Computed values

HfMoNb (space group No. 129) / r²SCAN / calculated band gap E_g 0.00 eV
ZrCo2Al (space group No. 123), P4/mmm order with 67% unlike pairs / r²SCAN (remark: doubtful) / energy relative to the Fm-3m ordering 108.3 meV per atom
Ta4Pd3Au (space group No. 6), -0.5% biaxial strain in the (100) plane / r²SCAN / distance from Au to its farthest first-shell neighbor 2.790 Å
NiAgCu2 (space group No. 10) / HSE06 / density of states N(E) averaged over approximately E_F ± 0.2 eV 0.285 states/eV per atom / ⟨v_F⟩ 9.054 10⁵ m/s
AgInSn (space group No. 12) / TM (remark: doubtful: it includes the strain energy of another functional's geometry) / formation energy 0.06 eV/atom
Ti3Ru4Ge4 (space group Immm) / r²SCAN / density of states N(E) averaged over approximately E_F ± 0.4 eV 0.735 states/eV per atom
Pt2NiAg3 (space group No. 12) / rVV10 (remark: doubtful: it includes the strain energy of another functional's geometry) / formation energy 0.06 eV/atom
C6H8N2O2 (space group No. 14), at 1.5 GPa / GLLB-SC / calculated band gap E_g 3.40 eV
Pb2ZnWO6 (space group No. 225), on the lattice of Ba2ZnWO6 / GGA-PBEsol (remark: doubtful) / electron band mass 1.35 m_e
Fe2PtAu3Ir2 (space group Pmmm) / r²SCAN / net magnetization 1.13 μB/atom
In3AlP2Sb2 (space group No. 156) / r²SCAN / mass density 4.881 g cm⁻³ / average nearest-neighbour interatomic distance 2.590 Å / a 4.310 Å / c-axis lattice parameter 14.31 Å / average distance from the P site to its 4 nearest neighbors 2.560 Å
MnNi3S4 (space group P-43m) / HSE06 / density of states N(E) averaged over approximately E_F ± 0.2 eV 0.300 states/eV per atom
Co2PtNi (space group No. 123), -0.8% biaxial strain in the (001) plane / GGA-PBEsol / V/N 11.6 Å³/atom
Ba2Si3O8 (space group No. 4), +0.75% biaxial strain in the (001) plane / GGA-PBEsol / total energy per atom referenced to zero strain 0.532 meV per atom / avg. in-plane stress (+ = tension) 0.725 GPa
CuBSSe (space group No. 9) / PET-OMAD-S (machine-learned potential) / formation energy -0.28 eV/atom
CaBeSbH (space group No. 156) / GGA-PBEsol / low-frequency dielectric constant 16.1
Sn3Si2GeN8 (space group No. 8), at 10 GPa / MVS / electron band mass 0.34 m_e
Ba2Pd4AuSb3 (space group No. 115) / HSE06 / V/N 23.8 Å³/atom
CH7P7O4 (space group No. 7) / rev-vdW-DF2 / directionally averaged hole effective mass (harmonic mean) 1.739 m_e
Ta5Ni (space group No. 12) / r²SCAN / mass density 15.77 g cm⁻³ / average nearest-neighbour interatomic distance 2.764 Å / a 10.29 Å / lattice parameter b 3.314 Å / c-axis lattice parameter 6.266 Å / angle between the a and c axes of the conventional cell 108.2 deg
Nb4Ru4CN3 (space group Amm2) / HSE06 (remark: doubtful: it includes the strain energy of another functional's geometry) / energy relative to the I4mm ordering -3.808 meV per atom
Mn2Co3Al (space group No. 65), -1% uniaxial strain along [001] / PET-OMat-S (machine-learned potential) / total energy per atom referenced to zero strain 0.578 meV per atom / uniaxial normal stress (compression negative) -1.637 GPa
Nb10Pb7 (space group No. 162), -1.6% biaxial strain in the (0001) plane / r²SCAN / a 8.143 Å / c-axis lattice parameter 6.210 Å / mass density 11.08 g cm⁻³ / average nearest-neighbour interatomic distance 2.845 Å / minimum distance from Pb to its nearest neighbors 2.861 Å / distance from Pb to its farthest first-shell neighbor 3.835 Å
C22H14N2 (space group No. 14), at 1 GPa / HSE06+D3 / V/N 8.8 Å³/atom; vs expt.: C22H14N2 (P21/c) at ambient pressure: volume = 9.59 Å³/atom (293 K, diffraction)